{"formula": "BiMnO6Ta", "sg": "#149", "case": "pH: 0", "xc": "a Pourbaix diagram (r²SCAN, with tabulated energies of ions and oxides)", "largest driving force to decompose in water at pH 0 from 1.23 to 1.8 V [eV per atom]": 0.11, "largest share of its atoms other than O and H that dissolve or leave as gas at pH 0 from 1.23 to 1.8 V [%]": 33, "volume of the solids with oxygen that it turns into where it is least stable at pH 0 from 1.23 to 1.8 V, over its own": 0.7}